First-principles data

compound  space group  case  method  remark  result  expt.
CaNiAsN  P4/nmm, No. 129  -  LDA  -  mean atomic volume 14.1 Å3/atom  -
CaGa2Si2  P63/mmc, No. 194  same cell size and shape as CaAl2Si2  HSE06  doubtful  average DOS within approximately ±0.2 eV of the Fermi level 0.174 states/eV per atom  -
GaPS2Se2  C2, No. 5  -  r2SCAN  -  density 3.592 g/cm^3; mean NN distance 2.152 Å; lattice parameter a 8.112 Å; unit-cell parameter b 9.055 Å; c-axis lattice parameter 5.641 Å; lattice angle β of the conventional cell 133.9 deg  -
Mg2Hg4Te5Se  Cm, No. 8  -  HSE06  -  average distance from Te to its 4 nearest neighbors 2.823 Å; average distance from Se to its 4 nearest neighbors 2.663 Å  -
Cu2GaAlTe4  I-4, No. 82  -  ωB97X  -  calculated E_g^dir 5.717 eV  Cu2GaAlTe4 (alloy, I-42d): band gap 1.42 eV (nanostructure)
Pb3CdTe4  Pmmm, No. 47  biaxially strained by +2% in the (001) plane  PBEsol  -  mean atomic volume 32.7 Å3/atom  -
In2Al3As3Bi2  Imm2, No. 44  -  PBEsol  -  lowest zone-center optical phonon frequency (negative if imaginary) 18.65 1/cm; κ_l,avg (300 K) 3.731 W/m·K; isotropic average of the lattice thermal conductivity tensor at room temperature in the absence of isotopic disorder 3.732 W/m·K  -
Zn6SSe2Te3  Pm, No. 6  -  PBEsol  -  m_h* (harmonic average over directions) 0.208 m_0; VRH shear modulus G 26.78 GPa; Young's modulus (Voigt–Reuss–Hill average) 69.61 GPa; polycrystalline Poisson's ratio ν (Hill average) 0.300; longitudinal wave velocity of the polycrystalline aggregate 4.139 km/s; transverse sound velocity v_t of the polycrystalline aggregate 2.213 km/s  -
Mg5ZnO6  R32, No. 155  (0001) biaxial strain, ε_∥ = +1%, ε_⊥ = 0  OFR2  -  E(ε) − E(0) 1.975 meV/atom; average in-plane stress (tensile positive) 3.096 GPa  -
MnCo2Zn4  R-3m, No. 166  -  HSE06  doubtful  ΔE_f -0.15 eV atom⁻¹  -
ScInN2  R-3m, No. 166  external pressure of 8 GPa  PBEsol  without LO-TO splitting  maximum zone-center phonon frequency (no LO-TO splitting) 611 1/cm  -
BaSrZnP2  Cmc21, No. 36  -  HSE06  -  calculated E_gap 1.33 eV  -
Li2H4O2BrI  Pmm2, No. 25  +1% [001] uniaxial strain  PBEsol  -  mean atomic volume 13.7 Å3/atom  -
Mg3Hf2Ru  P4/mmm, No. 123  -  HSE12+SOC  -  average DOS within approximately ±0.2 eV of the Fermi level 0.710 states/eV per atom  -
Hf2BSe  R3m, No. 160  same cell size and shape as Hf2CSe  PBEsol  -  in-plane ρλ product 12.70 10⁻¹⁶ Ω m²; ρ_0λ along c 24.69 10⁻¹⁶ Ω m²  -
B20 NiSi  P213  +2.4% uniaxial strain along [001]  AM05  -  average DOS within approximately ±0.2 eV of the Fermi level 0.317 states/eV per atom; E(ε) − E(0) 2.091 meV/atom; stress along the uniaxial loading direction (positive for tension) 2.033 GPa  -
Ca2Co2Ge2C  C2/m, No. 12  -  PBEsol  -  average DOS within approximately ±0.2 eV of the Fermi level 0.580 states/eV per atom; VRH shear modulus G 52.34 GPa; Young's modulus (Voigt–Reuss–Hill average) 131.0 GPa; polycrystalline Poisson's ratio ν (Hill average) 0.252; longitudinal wave velocity of the polycrystalline aggregate 5.480 km/s; transverse sound velocity v_t of the polycrystalline aggregate 3.157 km/s  -
V3Mn2Fe  P4/mmm, No. 123  -  r2SCAN  doubtful  net spin moment 0.19 μ_B/atom  -
Zn2Cd3S3Se2  R3m, No. 160  -  HSE06  -  calculated E_g^dir 1.549 eV  -
gamma-P3N5  Imm2  -2% uniaxial strain along [100]  GLLB-SC  -  calculated E_gap 5.01 eV  P3N5 (amorphous): optical gap 5.1 eV (film, approximate value)
Mg4STe3  Amm2, No. 38  -  MS-PBEl  -  mean atomic volume 31.4 Å3/atom  -
TaRh2  Cmmm, No. 65  (001) biaxial strain, ε_∥ = +1.6%, ε_⊥ = 0  HSE06  -  calculated E_gap 0.00 eV  -
AuAgSn4  P2/m, No. 10  -  PET-OMAD-S (machine-learned potential)  without LO-TO splitting  maximum zone-center phonon frequency (no LO-TO splitting) 141 1/cm  -
Sr2SnO4  Cmce, No. 64  -  r2SCAN  -  mean atomic volume 14.9 Å3/atom  -
CsZnSb  R3m, No. 160  -  PET-OMat-S (machine-learned potential)  -  mean atomic volume 39.5 Å3/atom  -
CsLiGeF6  P312, No. 149  -  r²SCAN+D3(BJ)  -  mean atomic volume 16.6 Å3/atom  -
Ta4ZnGeC2  P-6m2, No. 187  -  TM  -  ΔE_f -0.51 eV atom⁻¹  -
PtSn3S8  R-3m, No. 166  -  PBEsol  doubtful  direction-averaged optical dielectric constant 7.883; κ_l,avg (300 K) 8.769 W/m·K; lattice contribution to the thermal conductivity normal to the c axis at room temperature 7.835 W/m·K; c-axis lattice thermal conductivity at room temperature 10.64 W/m·K; isotropic average of the lattice thermal conductivity tensor at room temperature in the absence of isotopic disorder 8.932 W/m·K; isotropically averaged refractive index n(λ → ∞) 2.808  -
Zr2Ti3Ir  R-3m, No. 166  -  PBEsol  -  ΔE_f -0.46 eV atom⁻¹  -
TaTiW2  Fm-3m, No. 225  -  r2SCAN  -  electron-phonon coupling constant λ 0.753; 300 K electron mean free path 4.417 nm  -
Zr3C2P  P63/mmc, No. 194  -  HSE12s  -  mean atomic volume 14.6 Å3/atom  -
KLi2SbSe2S2  Fmm2, No. 42  -  HSE06  doubtful: it includes the strain energy of another functional's geometry  ΔH_mix relative to KLi2SbSe4 (I-42m) and KLi2SbS4 (I-42m) 5.852 meV/atom  -